rMGGAC run on triclinic BiTe2I4 in P-1 finished: calculated bandgap = 0.84 eV
GGA-PBEsol run on tetragonal Mn3P in I-4 finished: V/N = 10.5 A^3/atom [observed: volume 12.13 Å³/atom (diffraction)]
GGA-PBEsol run on tetragonal Ti7Sn in I4/mmm finished: single-crystal elastic constant C13 = 106.2 GPa, single-crystal elastic constant C33 = 120.0 GPa, single-crystal elastic constant C44 = 53.59 GPa, largest single-site spin moment (m_max) = 0.304 μ_B, Hill-averaged Poisson ratio = 0.395, speed of sound (longitudinal, polycrystalline) = 5.140 km s⁻¹
r²SCAN run on rhombohedral CaYSe2 in R-3m finished: V/N = 24.8 A^3/atom